Computed values

Cd3Pt (I4/mmm, No. 139) was studied in PET-OMat-S (machine-learned potential), where its GH equals 22.76 GPa, its E_VRH equals 62.96 GPa, its C11 equals 105.6 GPa, its C12 equals 93.50 GPa, its C13 equals 71.29 GPa and its C33 equals 123.1 GPa.

Within r²SCAN, Ag4AuEr (F-43m, No. 216) (remark: not the ground state) is found to have a formation energy per atom of -0.19 eV atom⁻¹.

Within MVS, Hf2Ni3V (R-3m, No. 166) is found to have a theoretical E_gap of 0.00 eV.

C2Cr3N2Ti (C2/m, No. 12) was studied in GGA-PBEsol, where its volume per atom equals 8.4 A^3/atom.

Within r²SCAN, As7Ga5In2 (R3m, No. 160) is found to have a theoretical E_gap of 0.26 eV.

Within HSE, alpha-C3Mg2 is found to have a unit-cell parameter a of 5.266 Å, a b lattice parameter of 6.395 Å, a lattice constant c of 3.717 Å, a mass per unit volume of 2.246 g/cm³, a mean nearest-neighbour (NN) spacing of 1.668 Å and a smallest first-neighbour distance of carbon of 1.320 Å. Experimentally, it has a = 5.279 Å (powder X-ray diffraction, on the paper's own axes) and a density of 2.204 g/cm³ (X-ray).

AlAuLa (C2/m, No. 12) was studied in MACE-MPA-0 (machine-learned potential) (remark: without LO-TO splitting), where its maximum zone-center phonon frequency (no LO-TO splitting) equals 275 cm^-1.

FeTi5Zn4 (P4/mmm, No. 123) (fixed Zr5FeZn4 cell) was studied in r²SCAN (remark: doubtful), where its D(E) averaged from about 0.2 eV below to about 0.2 eV above EF equals 0.747 states/eV per atom, its spin polarization near the Fermi level equals -7.07 %, its maximum local spin moment equals 2.544 μB and its local orbital moment on the most magnetic species equals 0.057 μB.